DFT results

| compound | symmetry | case | theory | remark | ionisation energy [eV] | experimental value |
|---|---|---|---|---|---|---|
| 1T-PtSe₂ | P3̄m1 | sheet, 2L | rev-vdW-DF2 | - | 4.97 | - |
| In₆Se₅S | Cm | sheet, 1-layer-thick film | PBE+D3(BJ) | doubtful | 6.08 | - |
| HInO₂ | Pmn2₁ | (1 0 0) face, film 6.6 angstroms in thickness | HSE06@PBE | - | 8.05 | - |
| In2SeS | P-3m1 | sheet, 2 layers | DFT-PBE | - | 5.84 | - |
| BAl₂P₂As | Imm2 | (1 0 0) face, film 5.5 angstroms in thickness | DFT (r2SCAN) | - | 5.58 | - |
| Bi₂Te₂S | R3̄m | sheet, 2L | PBE0@PBE | - | 5.53 | - |
| BiSbSe₃ | - | sheet | HSE06@PBE | - | 5.94 | - |
| GeSi2N4 | P21/m | (010) surface, 4.4 Å film | DFT (LDA) | - | 6.30 | - |
| Cd2SnO4 | Pbam | (010) surface, 14.9 Å film | HSE06@PBE | - | 7.12 | - |
| Al₂PAs | R3m | (112̄0) face, film 3.9 angstroms in thickness | HSE03 | - | 6.20 | - |
| MgSnN₂ | P6̄m2 | (112̄0) face, film 3.7 angstroms in thickness | DFT (LDA) | - | 5.15 | - |
| 3R-MoSSe | - | sheet, 2L | hybrid DFT (HSE06) | doubtful | 4.86 | - |
| 1T-HfS₂ | - | sheet, 4L | HSE06@PBE | - | 6.85 | - |
| 2H-GaS | - | sheet, 2L | DFT (LDA) | - | 6.12 | GaS (P63/mmc): ionisation energy = 6.5 eV |
| Cd2Zn2Se3Te | Cm | (010) surface, 8.4 Å film | PBE0@PBE | - | 6.48 | - |
| wurtzite AlAs | - | (101̄0) face, film 6.9 angstroms in thickness | LAK | - | 5.70 | AlAs (F-43m): ionisation energy = 6 eV |
| 3R-WS2 | R3m | sheet, 3 layers | PBE+D3(BJ) | doubtful | 5.17 | WS2 (R3m): ionisation energy = 5.74 eV (film, 1 layer) |
| wurtzite InSb | - | (101̄0) face, film 16.1 angstroms in thickness | hybrid DFT (HSE06) | - | 4.88 | InSb (F-43m): ionisation energy = 4.8 eV (photoemission threshold) |
| beta-Ge₃N₄ | - | (0001) face, film 4.6 angstroms in thickness | DFT-PBEsol | - | 6.14 | - |
| SrCd₂Sb₂ | - | (11-20) film, thickness ≈ 9 Å, P substituted for the outermost Sb | DFT-PBEsol | - | 3.68 | - |
| Si3N4 | - | (0001) film, about 7 Å thick, with As for the outermost N | DFT-PBE | - | 5.32 | - |
| Bi4S3Se3 | C2/m | sheet, 1 layer | PBE+D3(BJ) | - | 6.11 | - |
| c-Si | - | (0 0 1) face, d_slab = 16.3 Å, hydrogen termination | DFT-PBEsol | - | 4.84 | - |
| Ge₃SSeTe | Cm | (0 1 0) face, film 8.0 angstroms in thickness | hybrid DFT (HSE06) | - | 5.35 | - |
| In₅GaSe₆ | - | Ga_Se⁰ center (site 5 of 6) in a sheet, 36-atom supercell | hybrid DFT (HSE06) | doubtful | 5.28 | - |
| Sb2Se2Te | R3m | sheet, 3 layers | PBE+D3(BJ) | doubtful | 5.38 | - |
| InGa₂Al₂As₅ | R3m | (112̄0) face, film 6.1 angstroms in thickness | DFT-PBEsol | - | 5.15 | - |
| NiClI | R3m | sheet, 1-layer-thick film | hybrid DFT (HSE06) | doubtful | 5.75 | - |
| MgIn₂Se₄ | R3̄m | sheet, 2L | r²SCAN+D4 | - | 5.61 | - |
| monoclinic LaTaO₄ | - | (0 0 1) face, film 11.4 angstroms in thickness | DFT (LDA) | - | 5.91 | - |
| HgAs₂O₆ | P3̄1m | (112̄0) face, film 5.0 angstroms in thickness | HSE06@PBE | - | 8.66 | - |
| MgAl₂H₈ | P3̄m1 | sheet, 2L | r²SCAN+D3(BJ) | - | 8.14 | - |